Simulation summary

Hf2N (space group I41/amd), +2.4% uniaxial strain along [110]
functional: DFT-PBEsol
average DOS within approximately ±0.2 eV of the Fermi level: 0.429 states/eV per atom
ΔE vs. the undeformed cell: 5.861 meV/atom
tension-positive uniaxial stress: 5.182 GPa

monoclinic Pb7S5Se2 (space group C2/m), (001) biaxial strain, ε = -1.5%
functional: DFT-r2SCAN
volume per atom: 27.0 A^3/atom

monoclinic WAs2 (space group C2/m)
functional: DFT-PBEsol
enthalpy of formation: 0.41 eV/atom

Mo4GaTe4Se4 (space group F-43m), +0.75% biaxial strain in the (001) plane
functional: DFT-PBEsol
remark: doubtful: the smearing may have much effect on the result
spin polarization near the Fermi level: -6.13 %
maximum local spin moment: 0.152 Bohr magnetons

monoclinic Ba2LaNbO6 (space group C2/m), under +3% shear between [010] and [100]
functional: PET-OMat-S (machine-learned potential)
ΔE vs. the undeformed cell: 1.485 meV/atom
shear stress τ: 1.024 GPa

orthorhombic BaCaLi2Bi4 (space group Imma)
functional: DFT-PBEsol
volume per atom: 28.7 A^3/atom

tetragonal MnRh2In (space group P4/mmm), (001) biaxial strain, ε = -1%
functional: DFT-HSE06
calculated VBM–CBM gap: 0.00 eV

tetragonal Hf2ZrPbO8 (space group P-42m)
functional: WC
calculated minimum direct energy gap: 2.375 eV

rhombohedral LaH2I (space group R-3m)
functional: PET-OMAD-S+D3(BJ) (machine-learned potential)
enthalpy of formation: -0.98 eV/atom

trigonal MgBeZn2Te4 (space group P3m1)
functional: AM05
orientationally averaged effective hole mass (harmonic average): 0.327 mₑ

orthorhombic CsPbI3 (space group Cmcm), (001) biaxial strain, ε = +1.6%
functional: MS2
volume per atom: 47.4 A^3/atom
measured: unstrained CsPbI3 (Pnma): volume 47.46 Å³/atom (295 K, diffraction)

orthorhombic BeCd3SeTe3 (space group Amm2)
functional: DFT-PBEsol
enthalpy of formation: -0.39 eV/atom